Calculated properties

Formula & Symmetry & Theory & Remark & Enthalpy of formation [eV atom⁻¹] & observed \\
\hline
ReMn3Zn4 & P4/mmm & MACE-MPA-0 (machine-learned potential) & - & 0.14 & - \\
GaSb & I-4m2 & r²SCAN & doubtful: it includes the strain energy of another functional's geometry & 0.06 & GaSb (F-43m): formation enthalpy = -41.8 kJ/mol (298 K) \\
ordered Zr₀.₅Hf₀.₅O₂ & No. 30 & PBEsol & doubtful & -3.58 & - \\
rhenium chromium oxide ReCr₂O₆ & No. 136 & PBE+U & - & -2.21 & - \\
WO3 & Pbca & PBEsol & doubtful: it includes the strain energy of another functional's geometry & -2.20 & WO3 (P21/c): formation enthalpy = -842.9 kJ/mol \\
In2SbAs & Pmm2 & PBEsol & doubtful: it includes the strain energy of another functional's geometry & -0.11 & - \\
NbTaLuYO₈ & No. 3 & r²SCAN & - & -3.54 & - \\
ordered AlP₀.₂₅As₀.₅Sb₀.₂₅ & No. 25 & PBE+D4 & doubtful: it includes the strain energy of another functional's geometry & -0.34 & - \\
erbium thallium selenide ErTlSe₂ & No. 166 & PET-OMat-S (machine-learned potential) & - & -1.38 & - \\
Zn2BNbAs4 & I-4 & PBEsol & - & 0.10 & - \\
InBN₂ & No. 115 & PBE & - & 0.07 & - \\
ordered In₀.₂₅Ga₀.₂₅Al₀.₅N & No. 156 & PBEsol & - & -0.84 & - \\
Na3RbF4 & Pm-3m & PBE & - & -2.55 & - \\
yttrium scandium nitride YSc₄N₅ & No. 71 & r2SCAN+rVV10 & doubtful: it includes the strain energy of another functional's geometry & -2.21 & - \\
In₅GaAsBi₅ & No. 25 & PET-OMat-S (machine-learned potential) & doubtful: it includes the strain energy of another functional's geometry & 0.06 & - \\
Cr2CGe MAX phase & P63/mmc & PBE & - & -0.11 & - \\
intermetallic AgCuAuSn & No. 216 & PBEsol & - & 0.02 & - \\
HfVCN & No. 123 & MACE-MPA-0 (machine-learned potential) & - & -0.94 & - \\
NiAs-type NbS & - & SCAN & - & -1.00 & - \\
Sn₃ZrS₂Se₆ & No. 156 & LDA & doubtful: it includes the strain energy of another functional's geometry & -0.65 & - \\
intermetallic Co₂PdNi & No. 65 & LDA & doubtful: it includes the strain energy of another functional's geometry & 0.11 & - \\
tantalum zirconium ruthenium nitride TaZrRuN₃ & No. 174 & vdW-DF-C09 & doubtful: it includes the strain energy of another functional's geometry & -0.94 & - \\
intermetallic MoNi₂Al & No. 225 & WC & - & -0.21 & - \\
ordered Hf₀.₇₅Ti₀.₂₅Se₂ & No. 12 & LDA & - & -1.16 & - \\
CeBaNCl₃ & No. 46 & PBE & - & -2.02 & - \\
K3Cl2Br & I4/mmm & PET-OMAD-S (machine-learned potential) & - & -1.93 & - \\
In3AlGaN2Sb3 & Cm & LDA & doubtful: it includes the strain energy of another functional's geometry & -0.13 & - \\
Ta2AuAg & Pmmm & r²SCAN & doubtful: it includes the strain energy of another functional's geometry & 0.18 & - \\
lead zirconium titanium oxide Pb₃ZrTi₂O₉ & No. 25 & LDA & - & -2.72 & - \\
Ti2SC & P63/mmc & MACE-MPA-0 (machine-learned potential) & - & -1.27 & - \\
YLu2AlN4 & R3m & PBE & - & -1.46 & - \\
Au6SnSb & Pmm2 & PET-MAD-S 1.6 (machine-learned potential) & - & 0.05 & - \\